- ZrSn2 (Fddd): GGA-PBE lattice parameter a 5.706 Å, unit-cell parameter b 9.663 Å, c-axis lattice parameter 10.00 Å, D_calc 7.918 g/cc, mean nearest-neighbor separation 2.981 Å, minimum interatomic distance 2.981 Å [experiment: a = 5.643, b = 9.574, c = 9.927 Å (C54 (TiSi2 type), powder XRD, on the paper's own axes)]